DFT results

We ran r²SCAN on CdS$_2$Te$_2$Zn$_3$ (R3m) and found that its volume is 25.3 Å³ per atom. We ran MACE-MPA-0+D3(BJ) (machine-learned potential) on Ag$_2$GeHgS$_2$Se$_2$ (Fmm2) and found that its volume is 24.6 Å³ per atom. We ran r2SCAN+D3(BJ) on AsAuCs$_2$ (Cmcm) and found that its volume is 35.9 Å³ per atom. When C$_2$SiTi$_3$ MAX phase is calculated with HSE06, the volume is 11.8 Å³ per atom. Experiment gives it a volume of 12.06 Å³/atom (diffraction). When AlGaNi$_6$Si$_4$ (P6/mmm) is calculated with PBEsol, the volume is 12.8 Å³ per atom. When GaSr$_4$Zn$_3$ (Pmm2) is calculated with HSE06, the volume is 32.5 Å³ per atom. We ran PBEsol on AlB2-type B$_2$Zr and found that its volume is 10.1 Å³ per atom. When it is measured, the volume is 10.18 Å³/atom (diffraction). We ran PBEsol on Ge$_2$Ni$_2$Yb (I4/mmm) (uniaxial strain ∥ [001]: +3%) and found that its volume is 15.7 Å³ per atom. We ran PBEsol on Ag$_2$CdS$_2$Se$_2$Si (C2) (uniaxial strain ∥ [010]: -0.8%) and found that its volume is 23.1 Å³ per atom. We ran r²SCAN on Ge$_2$Sc$_7$Te$_2$ (Imm2) and found that its volume is 22.5 Å³ per atom. We ran r2SCAN+D3(BJ)-ATM on InMg$_2$Pt$_2$Zn (P$\bar{4}$m2) (at 8 GPa) and found that its volume is 18.2 Å³ per atom. When HfO$_2$Sc$_6$Zr (Cm) is calculated with MACE-MPA-0 (machine-learned potential), the volume is 19.1 Å³ per atom. We ran HSE06 on Ga5 Rh1 U1 (P4/mmm, #123) (uniaxially strained by +2.4% along [100]) and found that its volume is 18.0 Å³ per atom. When RbCrVCl6 (P-31c) (+0.5% biaxial strain in the (0001) plane) is calculated with MACE-MPA-0 (machine-learned potential), the volume is 29.5 Å³ per atom. When CSi$_6$Sn$_3$ (Imm2) (under biaxial strain of +0.5% in the (001) plane) is calculated with PET-OMAD-S (machine-learned potential), the volume is 21.6 Å³ per atom. We ran r2SCAN+D3(BJ) on PtS$_8$Sn$_2$Ti (P2/m) and found that its volume is 21.3 Å³ per atom. When CHfTa$_2$ (Cmmm) (uniaxial strain ∥ [100]: +3%) is calculated with PET-MAD-S 1.6 (machine-learned potential), the volume is 16.3 Å³ per atom. When Zr5Cu3 (P4/mmm) (+1% biaxial strain in the (001) plane) is calculated with MACE-MPA-0 (machine-learned potential), the volume is 19.2 Å³ per atom. When Ba2HfZrF12 (C222) is calculated with r²SCAN, the volume is 14.8 Å³ per atom. When Mn$_4$NbO$_9$Ta (P3c1) is calculated with PBEsol, the volume is 11.4 Å³ per atom. When Sc2TaNbO8 (P2) is calculated with MACE-MPA-0+D3(BJ) (machine-learned potential), the volume is 11.8 Å³ per atom. When CoCu$_5$Pt (Cm) (under biaxial strain of +1% in the (001) plane) is calculated with PBEsol, the volume is 12.0 Å³ per atom. When C5H4N2O2 (P21/m) (at 2 GPa) is calculated with r2SCAN+rVV10, the volume is 8.6 Å³ per atom. Measurements on C5H4N2O2 (P21/m) at ambient pressure find a volume of 10.17 Å³/atom (293 K, diffraction). When V3Co7 (C2/m) (+1% biaxial strain in the (100) plane) is calculated with PBEsol, the volume is 10.7 Å³ per atom. We ran PET-OMat-S+D3(BJ) (machine-learned potential) on C6H12N3OP (R3m) (at 4 GPa) and found that its volume is 6.6 Å³ per atom. In the lab, C6H12N3OP (R3m) at ambient pressure shows a volume of 7.89 Å³/atom (diffraction). We ran MACE-MPA-0+D3(BJ) (machine-learned potential) on BrLiO$_2$ (P4$_2$/ncm) (under biaxial strain of +2.4% in the (001) plane) and found that its volume is 14.0 Å³ per atom. We ran r2SCAN+D3(BJ) on β-oxygen (O) (at 1 GPa) (remark: doubtful: the pseudopotential, basis or grid may have caused an error) and found that its volume is 15.1 Å³ per atom. When Al$_6$Si$_5$ (R$\bar{3}$c) (at 5 GPa) is calculated with PBEsol, the volume is 18.0 Å³ per atom. We ran r²SCAN on Pu$_4$S$_3$Se (Pm$\bar{3}$m) (under biaxial strain of +0.8% in the (001) plane) and found that its volume is 23.5 Å³ per atom. When C$_6$H$_6$N$_2$O$_4$S (Cc) (at 4.5 GPa) is calculated with PET-MAD-S 1.6+D3(BJ) (machine-learned potential), the volume is 8.5 Å³ per atom. In the lab, C6H6N2O4S (Cc) at ambient pressure shows a volume of 10.65 Å³/atom (291 K, diffraction). We ran r²SCAN on MnPtTe (R3m) (-0.5% uniaxial strain along [1-100]) and found that its volume is 21.0 Å³ per atom. When Na2Pd3O4 (Immm) is calculated with MACE-MPA-0 (machine-learned potential), the volume is 12.6 Å³ per atom.